crystal & symmetry & system & functional & remark & result & experiment \\
\hline
AlVO$_{3}$ & P2$_{1}$/m, no. 11 & (110) slab, d$_{slab}$ = 10.4 Å & r2SCAN+D3(BJ)-ATM & not the ground state & conduction band minimum below the vacuum level 4.01 eV & - \\
CaAg2Ge2 & I4/mmm & - & r2SCAN meta-GGA & - & cell volume per atom 20.4 A^3/atom & volume = 20.49 Å³/atom (diffraction) \\
SnAg$_{4}$Se$_{5}$ & I4/m, no. 87 & (001) slab, d$_{slab}$ = 5.5 Å & r2SCAN meta-GGA & - & electron work function 5.63 eV & - \\
Zn$_{8}$N$_{4}$H$_{3}$F & C222, no. 21 & - & DFT (PBEsol) & - & directional harmonic mean hole mass ⟨1/m$_{h}$*⟩⁻¹ 0.417 m₀ & - \\
Cu$_{5}$Au$_{6}$Ni & Immm, no. 71 & (001) slab, d$_{slab}$ = 11.9 Å & DFT (PBEsol) & - & surface energy per unit area 1.44 J m-2 & - \\
Zn$_{4}$Pd$_{4}$Ba$_{3}$ & I$\bar{4}$2m, no. 121 & Au$_{\mathrm{Zn}}$, substituted fraction x = 1/12 & optB88-vdW & - & density of states within about 0.4 eV of the Fermi energy 0.553 states/eV per atom & - \\
CuInTe2 & I-42d & Li substituting for Cu, 1 in 8 & HISS+SOC & - & computed maximum bandgap in the neighbourhood of the Fermi energy 1.317 eV; computed gap between the highest occupied and lowest unoccupied levels 1.317 eV & undoped CuInTe2 (I-42d): band gap = 0.95 eV \\
ZrW2CrMo2N6 & P312 & - & PBEsol+DMFT & - & computed E$_{gap}$ 0.00 eV & - \\
PtSc$_{6}$Te$_{2}$ & P31m, no. 157 & Pt$_{\mathrm{Sc}}$ (q = 0) (11-fold site), simulation box of 27 atoms & HSE06 hybrid DFT & - & density of states within about 0.4 eV of the Fermi energy 0.622 states/eV per atom & - \\
Mg2CdZn5O8 & P3m1 & neutral Cd-on-Mg antisite (site 2 of 2), 48-atom cell & HSE06 hybrid DFT & - & computed maximum bandgap in the neighbourhood of the Fermi energy 1.834 eV; computed gap between the highest occupied and lowest unoccupied levels 1.834 eV & - \\
Mg3Y3Cu2Ga & P-62m & - & r2SCAN meta-GGA & - & a-axis length 7.450 Å; cell parameter along the c axis 4.095 Å & - \\
AlCd$_{2}$CuSe$_{4}$ & I$\bar{4}$, no. 82 & - & r2SCAN meta-GGA & - & electron effective mass m* 0.11 m₀ & - \\
In$_{2}$Ag$_{3}$Ca$_{2}$ & C2/m, no. 12 & (100) slab, d$_{slab}$ = 15.3 Å & r2SCAN meta-GGA & - & avg. NN distance r$_{NN}$ 2.922 Å; separation of the film's two opposite outermost atomic planes 13.61 Å; smallest interatomic separation 2.788 Å & - \\
Sn$_{3}$TaS$_{4}$Se$_{4}$ & Pm, no. 6 & - & DFT-LDA & - & computed E$_{gap}$ 0.00 eV & - \\
Al$_{2}$InSc$_{4}$N$_{7}$ & Cm, no. 8 & In$_{\mathrm{Sc}}$ (q = 0) (site 1 of 4), simulation box of 42 atoms & HSE06 hybrid DFT & - & computed maximum bandgap in the neighbourhood of the Fermi energy 2.271 eV; computed gap between the highest occupied and lowest unoccupied levels 2.271 eV & - \\
In$_{5}$CsS$_{8}$ & C2/m, no. 12 & - & HSE06 hybrid DFT & - & computed maximum bandgap in the neighbourhood of the Fermi energy 2.363 eV; computed gap between the highest occupied and lowest unoccupied levels 2.363 eV & - \\